Computed values

Calculations on MnIrPt6 in I4/mmm with SevenNet-l3i5 (machine-learned potential) yield a ΔHf of -0.16 eV/atom.
With DFT (PBEsol), we obtain for Ta2Mn3Au in P63/mmc, no. 194 a density of states N(E) averaged over approximately EF ± 0.4 eV of 0.980 states/eV per atom, a G_Hill of 109.1 GPa, a VRH Young's modulus of 287.5 GPa, a C11 of 421.1 GPa, a C12 of 172.1 GPa and a C13 of 190.1 GPa.
With rVV10, we obtain for C2H2BClF3N in P-1 a min. optical phonon freq. at Γ (imag. as negative) of 37.60 cm⁻¹.
With mBEEF, we obtain for CdS in P3m1, no. 156 a V/N of 25.8 Å³ per atom. In the lab, CdS (F-43m) shows a volume of 24.81 Å³/atom (diffraction).
Calculations on TaAlGe in I4mm, no. 107 (lattice parameters set to WAlGe values) with PBEsol+SOC yield a density of states N(E) averaged over approximately EF ± 0.2 eV of 0.767 states/eV per atom and a Fermi velocity averaged over the Fermi surface of 3.512 10⁵ m/s.
With DFT (PBEsol), we obtain for LiAgAl2Sn2Se8 in Imm2, no. 44 a strong-absorption edge at α = 10 × 10⁴ cm⁻¹ of 2.110 eV, a 589 nm reflectivity of 29.58 %, a refractive index at 589 nm of 3.313, an Im(ñ) at 589 nm of 0.467, a refractive index at 193 nm of 1.615 and an Im(ñ) at 193 nm of 2.126.
With HSE06+D3(BJ), we obtain for C14H10N4O4 in P-1, no. 2 a calculated minimum direct band gap of 4.214 eV.
Calculations on Hf5Zn4Al in P4/mmm, no. 123 with r²SCAN+SOC yield a density of states N(E) averaged over approximately EF ± 0.2 eV of 0.405 states/eV per atom.
With mBEEF, we obtain for SrAu2Ga2 in Fddd, no. 70 a calculated bandgap of 0.00 eV.
Calculations on Fe5Co4Ni in P4/m, no. 83 (under +4.5% shear between [100] and [001]) with MEAM (force field) yield a strain energy of 11.26 meV atom⁻¹ and a shear stress of 6.893 GPa.
With hybrid DFT (HSE06), we obtain for PtPdV6Si4 in Pm, no. 6 a density of states N(E) averaged over approximately EF ± 0.4 eV of 0.410 states/eV per atom.
With DFT (r2SCAN), we obtain for MgTiN2 in I41/amd a V/N of 9.7 Å³ per atom.
Calculations on BaBi2Al2O7 in R32, no. 155 with PBEsol+D3 yield a calculated bandgap of 3.44 eV.
Calculations on ZrSeTe in I212121, no. 24 with hybrid DFT (HSE06) yield a strong-absorption edge at α = 10 × 10⁴ cm⁻¹ of 2.341 eV, a 589 nm reflectivity of 26.21 %, a refractive index at 589 nm of 3.094, an Im(ñ) at 589 nm of 0.116, a refractive index at 193 nm of 1.428 and an Im(ñ) at 193 nm of 1.297.
With WC, we obtain for FeSi in Pm-3m (remark: doubtful) a density of states N(E) averaged over approximately EF ± 0.2 eV of 0.322 states/eV per atom and a Fermi velocity averaged over the Fermi surface of 1.608 10⁵ m/s.
With SevenNet-l3i5 (machine-learned potential), we obtain for NiCu4Al2 in R-3m, no. 166 (under uniaxial strain of +1.6% in the [11-20] direction) a strain energy of 0.918 meV atom⁻¹ and a uniaxial stress σ (positive in tension) of 1.396 GPa.